Simulation summary

PBEsol with spin–orbit coupling gives TiP-type HfP (space group P63/mmc) a ħω_p of 2.9 eV, a root mean square electron velocity on the Fermi surface of 0.50 ×10⁶ m/s, an electron–phonon coupling-weighted log-average phonon energy ħω_log of 17 meV, a coupling-weighted RMS phonon energy of 25 meV, an Eliashberg function moment 2∫ω α²F(ω) dω of 120 meV² and a phonon energy at which the cumulative electron-phonon coupling λ(ω) reaches half its total of 15 meV. GGA-PBEsol gives Ru2FeSi (space group Fm-3m) a Drude plasma energy ħω_p in the majority-spin channel of 4.1 eV, a majority-spin density of states at the Fermi level of 0.60 per eV per atom, a λep for majority-spin carriers of 0.46, an electron–phonon transport coupling constant λtr for majority-spin carriers of 0.53, a plasma frequency of the minority-spin carriers of 1.9 eV and a minority-spin DOS at EF of 0.15 per eV per atom. r²SCAN predicts that LaSn (space group Cmcm) has a ħω_p of 2.9 eV, a root mean square electron velocity on the Fermi surface of 0.38 ×10⁶ m/s, an electron–phonon coupling-weighted log-average phonon energy ħω_log of 10 meV, a coupling-weighted RMS phonon energy of 12 meV, an Eliashberg function moment 2∫ω α²F(ω) dω of 50 meV² and a phonon energy at which the cumulative electron-phonon coupling λ(ω) reaches half its total of 11 meV. r²SCAN gives SrLaPd4In2 (space group P-6m2) a ħω_p of 4.9 eV, a root mean square electron velocity on the Fermi surface of 0.69 ×10⁶ m/s, an electron–phonon coupling-weighted log-average phonon energy ħω_log of 9.0 meV, a coupling-weighted RMS phonon energy of 11 meV, an Eliashberg function moment 2∫ω α²F(ω) dω of 40 meV² and a phonon energy at which the cumulative electron-phonon coupling λ(ω) reaches half its total of 9.0 meV. r²SCAN gives B20 NiSi (space group P213) a ħω_p of 2.9 eV, a root mean square electron velocity on the Fermi surface of 0.36 ×10⁶ m/s, an electron–phonon coupling-weighted log-average phonon energy ħω_log of 17 meV, a coupling-weighted RMS phonon energy of 23 meV, an Eliashberg function moment 2∫ω α²F(ω) dω of 130 meV² and a phonon energy at which the cumulative electron-phonon coupling λ(ω) reaches half its total of 18 meV. When NiSi (Pnma) is measured, the plasma energy is 3.8 eV (Drude fit to optical constants). GGA-PBEsol predicts that MnPt2 (space group I41/amd) has a plasma frequency per spin channel of 2.2 eV, a density of states at the Fermi level per spin of 0.21 per eV per atom, an electron-phonon coupling strength for carriers of either spin of 0.16 and a transport EPC parameter in each spin channel of 0.16. r²SCAN gives CsCl-type YTl a ħω_p of 4.3 eV, a root mean square electron velocity on the Fermi surface of 0.53 ×10⁶ m/s, an electronic density of states N(EF) for both spin directions of 0.67 per eV per atom, a λep of 0.34, a transport EPC parameter of 0.56 and a λtr-weighted median phonon energy of 7.1 meV. r²SCAN predicts that Sc4As3Se (space group Cmmm) has a ħω_p of 3.8 eV, a root mean square electron velocity on the Fermi surface of 0.69 ×10⁶ m/s, an electronic density of states N(EF) for both spin directions of 0.24 per eV per atom, a λep of 0.18, a transport EPC parameter of 0.22 and a λtr-weighted median phonon energy of 26 meV. PBEsol with spin–orbit coupling predicts that Ti7TaN8 (space group Fm-3m) has a ħω_p of 7.7 eV, a root mean square electron velocity on the Fermi surface of 0.73 ×10⁶ m/s, an electron–phonon coupling-weighted log-average phonon energy ħω_log of 31 meV, a coupling-weighted RMS phonon energy of 40 meV, an Eliashberg function moment 2∫ω α²F(ω) dω of 1300 meV² and a phonon energy at which the cumulative electron-phonon coupling λ(ω) reaches half its total of 27 meV. PBEsol with spin–orbit coupling gives Y4PtGa12 (space group Im-3m) a ħω_p of 3.2 eV, a root mean square electron velocity on the Fermi surface of 0.57 ×10⁶ m/s, an electron–phonon coupling-weighted log-average phonon energy ħω_log of 14 meV, a coupling-weighted RMS phonon energy of 17 meV, an Eliashberg function moment 2∫ω α²F(ω) dω of 81 meV² and a phonon energy at which the cumulative electron-phonon coupling λ(ω) reaches half its total of 15 meV. r²SCAN gives Li2In (space group Cmcm) a plasma energy ħω_p along a of 5.5 eV, a plasma energy ħω_p in the b direction of 4.4 eV and a Drude plasma energy ħω_p in the c direction of 6.2 eV. r²SCAN predicts that MgRh4Zn2Ge (space group P4/mmm) has a ħω_p of 5.7 eV, a root mean square electron velocity on the Fermi surface of 0.77 ×10⁶ m/s, an electron–phonon coupling-weighted log-average phonon energy ħω_log of 17 meV, a coupling-weighted RMS phonon energy of 20 meV, an Eliashberg function moment 2∫ω α²F(ω) dω of 45 meV² and a phonon energy at which the cumulative electron-phonon coupling λ(ω) reaches half its total of 17 meV.